r²SCAN gives TaSb (No. 187) a volume of 21 Å³ per atom.

r²SCAN predicts that Po<sub>2</sub>Te (No. 164) has a volume of 36 Å³ per atom.

r²SCAN gives Cu3AlGeS5 (P21) a volume of 18 Å³ per atom.

r²SCAN gives AgRb<sub>3</sub> (No. 11) a volume of 66 Å³ per atom.

r²SCAN+rVV10 predicts that Hg<sub>2</sub>TeI<sub>2</sub> (No. 198) has a volume of 39 Å³ per atom.

GGA-PBEsol predicts that TaHfGe<sub>2</sub>As<sub>2</sub> (No. 99) has a volume of 17 Å³ per atom.

r²SCANh gives LaHSe (No. 194) a volume of 20 Å³ per atom.

r²SCAN+U gives MoAlO<sub>3</sub> (No. 161) a volume of 10 Å³ per atom.

r²SCAN predicts that Zn<sub>2</sub>SrF<sub>6</sub> (No. 162) has a volume of 14 Å³ per atom.

r²SCAN+rVV10 predicts that Mg<sub>3</sub>Li<sub>2</sub>Rb<sub>2</sub>H<sub>3</sub>F<sub>7</sub> (No. 107) has a volume of 12 Å³ per atom.

r²SCAN gives low-temperature 2H-barium manganite a volume of 14 Å³ per atom. Experimentally, it has a volume of 13.46 Å³/atom (diffraction).

r²SCAN+rVV10 gives mercury polonide (HgPo) (No. 225) a volume of 30 Å³ per atom. Measurements on it find a volume of 30.52 Å³/atom (diffraction).

r²SCAN+rVV10 gives TlYTe4 (P4/nbm) a volume of 33 Å³ per atom.

r²SCAN+rVV10 predicts that DyTlSe<sub>2</sub> (No. 166) has a volume of 28 Å³ per atom.

r²SCAN gives FeSb2 (Pnnm) a volume of 21 Å³ per atom. As measured, it has a volume of 20.32 Å³/atom (diffraction).

r²SCAN predicts that Be<sub>31</sub>ZnO<sub>32</sub> (No. 156) has a volume of 7 Å³ per atom.

r²SCAN predicts that Be<sub>3</sub>Au<sub>4</sub> (No. 229) has a volume of 14 Å³ per atom.

r²SCAN+U gives BaCu3O4 (Cmmm) a volume of 15 Å³ per atom. Experimentally, it has a volume of 14.80 Å³/atom (diffraction).

r²SCAN predicts that Al<sub>4</sub>Ga<sub>4</sub>Cu<sub>3</sub>Ni (No. 215) has a volume of 15 Å³ per atom.

r²SCAN+rVV10 gives SnGe<sub>2</sub>Se<sub>3</sub> (No. 156) a volume of 24 Å³ per atom.

r²SCAN gives Co<sub>20</sub>CrTa<sub>2</sub>B<sub>6</sub> (No. 225) a volume of 10 Å³ per atom.

r²SCAN+rVV10 gives Cs<sub>5</sub>As<sub>6</sub>F (No. 187) a volume of 38 Å³ per atom.

r²SCAN+rVV10 gives PbGeAsO<sub>6</sub> (No. 149) a volume of 12 Å³ per atom.

r²SCAN+rVV10 predicts that SnPtSb<sub>2</sub> (No. 71) has a volume of 26 Å³ per atom.

r²SCAN predicts that TaMgBa<sub>2</sub>O<sub>6</sub> (No. 225) has a volume of 14 Å³ per atom.

r²SCAN gives SnLiSb (No. 129) a volume of 24 Å³ per atom.

HSE06+D3 gives copper(I) sulfide (Cu<sub>2</sub>S) (No. 164) a volume of 14 Å³ per atom. In the lab, Cu2S (P43212) shows a volume of 15.02 Å³/atom (diffraction).

r²SCAN+rVV10 gives MgCs<sub>2</sub>Te<sub>2</sub> (No. 72) a volume of 44 Å³ per atom.

r²SCAN predicts that ordered Sr<sub>2</sub>AgHg<sub>0.5</sub>Cd<sub>1.5</sub>V<sub>3</sub>O<sub>12</sub> (No. 15) has a volume of 14 Å³ per atom.

rev-vdW-DF2 gives InAs<sub>2</sub>Se<sub>2</sub> (No. 166) a volume of 23 Å³ per atom.

r²SCAN+U predicts that gallium vanadate (GaVO<sub>4</sub>) (No. 12) has a volume of 11 Å³ per atom.

r²SCAN gives TiAl3-type Ni<sub>3</sub>Ta a volume of 12 Å³ per atom. As measured, it has a volume of 12.26 Å³/atom (diffraction).